Simulation summary

We ran PBEsol on orthorhombic GeO2 (C2221) and found that its V/N is 16 Å³/atom. Experiment gives GeO2 (P42/mnm) a volume of 9.26 Å³/atom (diffraction).
We ran PBEsol on cubic Sr2PbSnO6 (strontium lead tin oxide) (Fm-3m) and found that its V/N is 14 Å³/atom.
We ran TPSS on BC8 Sn and found that its V/N is 32 Å³/atom. In the lab, Sn (I41/amd) shows a volume of 27.06 Å³/atom (298 K, diffraction).
When Ca2MgNiO6 (P4/mmm) is calculated with PET-OMat-S (machine-learned potential), the V/N is 12 Å³/atom.
When cubic Co3Te4 (cobalt telluride) (Fd-3m) is calculated with PBE, the V/N is 21 Å³/atom.
When CuAu-I ordered In0.5Ga0.5As (+3% [110] uniaxial strain) is calculated with PBEsol, the V/N is 26 Å³/atom.
When tetragonal ordered Sn0.5Ge0.5O2 (I-4m2) is calculated with RPBE, the V/N is 13 Å³/atom.
When fluorite-type CoSi2 (at p = 15 GPa) is calculated with PBE, the V/N is 12 Å³/atom. In the lab, CoSi2 (Fm-3m) at ambient pressure shows a volume of 12.87 Å³/atom (diffraction).